Task: estimate the DFT-r2SCAN result for yttrium borate (No. 62).
Answer: density ρ 4.59 g/cm³, formation energy with respect to competing phases 61 meV atom⁻¹ and cohesive energy 7.08 eV atom⁻¹

Task: estimate the HSEsol result for wurtz-stannite Li2CdSiS4.
Answer: calculated band gap 3.86 eV
In experiments on it, the band gap is 3.76 eV (orthorhombic).

Q: What does DFT-r2SCAN give for ferric selenide (No. 36)?
A: The net spin moment is 0.00 μ_B/atom.

Q: What does PBE force theorem give for Sr2CoIrO6 (No. 12) (transition: Curie)?
A: The θCW (magnetic force theorem) is -424 K.

Q: What does r2SCAN+rVV10 give for bracewellite (chromium oxide hydroxide)?
A: The volume per atom is 8.0 Å3/atom.
In experiments on CrO(OH) (Pmn21), the volume is 7.82 Å³/atom (diffraction).

Task: estimate the DFT-r2SCAN result for Tl2TeI6 (No. 14).
Answer: net spin moment 0.00 μ_B/atom

Task: estimate the DFT-r2SCAN result for RbAl(SeO4)2 (No. 12).
Answer: calculated band gap 4.27 eV

Q: What does DFT-HSE06 give for BaLaAgSe3 (No. 63)?
A: The calculated minimum direct energy gap is 2.55 eV.

Q: What does DFT-r2SCAN give for K2LiNbO4 (No. 36)?
A: The formation energy is -2.44 eV atom⁻¹.

Q: What does r2SCAN+rVV10 give for ThSbI (Pnma) (no spin)?
A: The modulus of elasticity in shear is 13 GPa and the modulus of elasticity is 35 GPa.

Task: estimate the r2SCAN+D4 result for arsenic pentachloride (No. 59).
Answer: volume per atom 28.6 Å3/atom

Task: estimate the DFT-r2SCAN result for KCoCrF6 (No. 216).
Answer: formation energy -2.83 eV atom⁻¹

Q: What does DFT-PBE give for 8H-silicon carbide?
A: The calculated band gap is 2.24 eV.
Experimentally, SiC (P63mc) has a band gap of 2.86 eV (8H, indirect, exciton gap).

Task: estimate the r2SCAN+rVV10 result for Tl2ReCl6 (No. 225).
Answer: highest magnetic moment on any atom 1.78 μB, net magnetization 0.00 T and energy of the lowest non-ferromagnetic order relative to the ferromagnetic state -19 meV per magnetic atom

Task: estimate the r2SCAN+U+rVV10 result for NbWI2Cl4 (P-1).
Answer: net spin moment 0.00 μ_B/atom

Q: What does derived from the RPA on formation and cohesion (on PBEsol's orbitals) give for Li5In (No. 12)?
A: The random-phase approximation (RPA) formation energy E_f normalized per Li atom is -0.22 eV.

Task: estimate the DFT-PBE result for chalcopyrite zinc silicon nitride.
Answer: density ρ 4.80 g/cm³, formation energy with respect to competing phases 5 meV atom⁻¹ and cohesive energy 4.81 eV atom⁻¹

Q: What does r2SCAN+rVV10 give for RbAg4Br5 (No. 82)?
A: The net spin moment is 0.00 μ_B/atom.

Q: What does DFT-PBE give for BaCrSe2 (No. 129)?
A: The density ρ is 5.21 g/cm³, the formation energy with respect to competing phases is 80 meV atom⁻¹, the cohesive energy is 3.99 eV atom⁻¹ and the DOS(EF) is 0.04 per eV per atom.

Task: estimate the r2SCAN+rVV10 result for SrSiP2 (I-42d).
Answer: modulus of elasticity in shear 31 GPa and modulus of elasticity 79 GPa

Task: estimate the DFT-PBE result for Cs4SbF (No. 88) (NM calculation).
Answer: density ρ 3.37 g/cm³, cohesive energy 2.20 eV atom⁻¹ and DOS(EF) 0.06 per eV per atom

Q: What does r2SCAN+rVV10 give for Li3AgGe (P-6m2)?
A: The volume per atom is 15.8 Å3/atom.

Task: estimate the DFT-PBEsol result for Nb5B2P (No. 140).
Answer: density ρ 7.90 g/cm³ and DOS(EF) 0.23 per eV per atom

Task: estimate the DFT-r2SCAN result for Ac2NiMnO6 (No. 148).
Answer: E_AFM − EFM at the same geometry 49.3 meV per magnetic atom, change in the magnetic energy difference (antiparallel minus parallel) per 1% volume increase -1.55 meV per magnetic atom, relative volume difference between parallel and antiparallel spin alignments (parallel minus antiparallel) -0.24 % and moment magnitude with parallel spin alignment relative to that with antiparallel alignment 1.02

Q: What does DFT-HSE06 give for Li4AgSbS4 (No. 11)?
A: The calculated minimum direct energy gap is 0.70 eV.

Q: What does DFT-r2SCAN give for Zn3MnSe4 (No. 215)?
A: The calculated minimum direct energy gap is 1.77 eV.

Task: estimate the DFT-PBE result for ScTa4B4C (No. 71).
Answer: volume per atom 11.7 Å3/atom

Task: estimate the r2SCAN+D3 result for Ca(ClO4)2·4H2O (P-1).
Answer: formation energy -0.92 eV atom⁻¹
In the lab, it shows a formation enthalpy of -1949 kJ/mol for Ca(ClO4)2(H2O)4, or -0.8783 eV/atom.

Q: What does r2SCAN+rVV10 fit to orders give for vanadium phosphorus triselenide (No. 148) (transition: Néel)?
A: The paramagnetic Curie temperature θp by total-energy mapping of magnetic orders is -909 K, the magnon bandwidth W from a fit to the energies of magnetic configurations is 123 meV and the spin-wave speed c from a spin model fitted to the energies of magnetic orderings is 49.7 km/s.

Task: estimate the DFT-r2SCAN result for LiMg2PS (R3m).
Answer: net spin moment 0.00 μ_B/atom

Task: estimate the r2SCAN+U result for CdGaCrF5 (No. 47).
Answer: energy of the lowest non-ferromagnetic order relative to the ferromagnetic state -31 meV per magnetic atom

Q: What does r2SCAN+rVV10 give for ordered PdSe1.5S0.5 (No. 2)?
A: The volume per atom is 21.2 Å3/atom.